First-principles data

According to PET-OMat (a learned potential that was trained on PBE), at its own relaxed structure and not DFT's, LBO (LBO) has an atomic volume of 9 A^3/atom. Experimentally, it has a volume of 9.09 Å³/atom (98 K, diffraction). According to QSGW, NaH3Se2O6 in P21/c (on the r2SCAN structure) has a calculated energy band gap of 8.8 eV. Experimentally, it has an optical gap of 4.95 eV (α, single crystal, 293 K, optical absorption edge). According to DFT-PBEsol, uvarovite (Ca3Cr2Si3O12) has an elastic constant C33 of 294 GPa, an elastic constant C44 of 79.4 GPa and an elastic constant C66 of 79.4 GPa. As measured, Ca3Cr2Si3O12 (Ia-3d) has a C44 of 84 GPa (uvarovite, garnet, single crystal, 298 K). At the revPBE+D3 level, triclinic CuWO4 in P-1 shows a bulk elastic modulus of 105 GPa. As measured, CuWO4 (P-1) has a bulk modulus of 139 GPa. According to PBEsol with ACBN0's U's, B1 lithium bromide (with r2SCAN cell and atomic positions) has a calculated energy band gap of 7.3 eV. Measurements on it find a band gap of 7.6 eV (NaCl structure). At the DFT-HSE06 level, Y3Fe5O12 garnet (with r2SCAN cell and atomic positions) (remark: on the structure from r²SCAN) shows a high-frequency relative permittivity of 4.60. Experimentally, it has an electronic permittivity of 5 (garnet, approximate value). At the HSE06+D3 level, EuZn2P2 in P-3m1 shows a calculated minimum direct band gap of 1.16 eV. At the DFT-HSE06 level, strontium bismuth niobium oxide in Cmc21 shows a formation energy from the elements of -2.3 eV per atom. According to revPBE, cuprous fluoride in F-43m has an atomic volume of 15 A^3/atom. At the evGW0 level, HgCl in I4/mmm (on the r2SCAN+rVV10 structure) shows a calculated energy band gap of 4.2 eV. Experiment gives HgCl (I4/mmm) a band gap of 3.5 eV. According to rev-vdW-DF2, rock-salt zirconium monocarbide has a lattice constant a of 4.695 Å. Experiment gives it a = 4.698 Å (cubic). According to vdW-DF2, delta′-LiAl3 in Pm-3m has a bulk elastic modulus of 52 GPa. According to DFT-HSE06, Mn3Sn in P63/mmc has an isotropic shear modulus of 36.6 GPa, an aggregate Young's modulus of 91.9 GPa, an isotropic Poisson's ratio of 0.256, an elastic constant C11 of 110 GPa, an elastic constant C12 of 33.5 GPa and an elastic constant C13 of 42.4 GPa. Experiment gives it a C13 of 18.1 GPa (hexagonal kagome, antiferromagnetic, single crystal, 300 K, resonant ultrasound spectroscopy). At the r2SCAN+D4 level, kyawthuite (bismuth antimonate) (remark: without LO-TO splitting) shows a maximum zone-center phonon frequency (no LO-TO splitting) of 779 cm⁻¹. When it is measured, the highest zone-centre phonon is 783 cm⁻¹ (powder, Raman). At the DFT-HSE06 level, CuSe3Br in Pmna shows a lattice constant a of 14.354 Å, a b-axis length of 4.941 Å and a c-axis length of 7.602 Å. In the lab, CuSe3Br (Pmna) shows a = 14.363, b = 4.488, c = 7.696 Å (diffraction, on the paper's own axes). At the DFT-r2SCAN level, Na2ZnGe2S6 in Cc shows a formation energy from the elements of -0.9 eV per atom. According to vdW-DF3-opt2, iseite (Mn2Mo3O8) has a formation energy from the elements of -2.0 eV per atom. According to diffusion Monte Carlo, dirubidium carbonate in P21/c (with r2SCAN cell and atomic positions) has an energy required to separate the solid into free neutral atoms of 4.82 eV per atom. At the r2SCAN-L level, thallium vanadium sulfide in I-43m shows a lattice constant a of 7.620 Å. In the lab, it shows a = 7.497 Å (cubic). At the PBE0 level, perovskite RbMnF3 in Pm-3m shows a calculated energy band gap of 6.2 eV. At the r2SCAN0 level, Ta2AlC MAX phase in P63/mmc shows an atomic volume of 14 A^3/atom. According to r2SCAN, at 300 K with vibrations, bcc wolfram has an atomic volume of 16 A^3/atom. Experimentally, it has a volume of 15.85 Å³/atom (diffraction). At the optB88-vdW level, titanite-type CaSi2O5 shows a bulk elastic modulus of 169 GPa. As measured, it has a bulk modulus of 178.2 GPa (single crystal, single-crystal X-ray diffraction to 5.9 GPa). At the B3LYP level, wurtz-stannite AgCd2GaS4 shows a calculated energy band gap of 2.3 eV. In experiments on it, the optical gap is 2.15 eV (orthorhombic, 300 K). At the RPBE level, ilmenite-type nickel titanium oxide shows an atomic volume of 11 A^3/atom. Measurements on NiTiO3 (R-3) find a volume of 10.08 Å³/atom (diffraction). According to PBE0, A-type praseodymium sesquioxide in P-3m1 (remark: 4f levels left out) has a calculated energy band gap of 5.9 eV. As measured, Pr2O3 (P-3m1) has a band gap of 3.9 eV (single crystal, optical absorption edge). At the DFT-HSE06 level, alpha-tetraphosphorus trisulfide (remark: it relaxed far from the starting structure) shows an atomic volume of 33 A^3/atom. Experimentally, it has a volume of 24.29 Å³/atom (diffraction). According to RPBE, ZrSiO4 in I41/amd (remark: of the electrons alone, at long wavelengths) has a RI of 2.04 and a birefringence of 0.0662. In experiments on ZrSiO4 (I41/amd), the refractive index is 1.92 (zircon, at 589 nm, 293 K) and the size of the birefringence is 0.055 (zircon, at 589 nm). At the vdW-DF-cx level, D022 vanadium trialuminide in I4/mmm shows a lattice constant a of 3.751 Å and a c-axis length of 8.269 Å. As measured, it has a = 3.78, c = 8.322 Å (tetragonal). According to vdW-DF3-opt2, Ni3Sn4 in C2/m has an elastic constant C33 of 169 GPa, an elastic constant C44 of 62.5 GPa and an elastic constant C66 of 48.1 GPa. At the optB88-vdW level, HoPt3 in Pm-3m shows an atomic volume of 17 A^3/atom. Experimentally, it has a volume of 16.78 Å³/atom (diffraction). At the DFT-PBE level, potassium triniobate in Cmcm shows a lattice constant a of 3.815 Å, a b-axis length of 21.685 Å and a c-axis length of 9.076 Å. Experimentally, KNb3O8 (Cmcm) has a = 3.799, b = 21.16, c = 8.903 Å (diffraction, on the paper's own axes).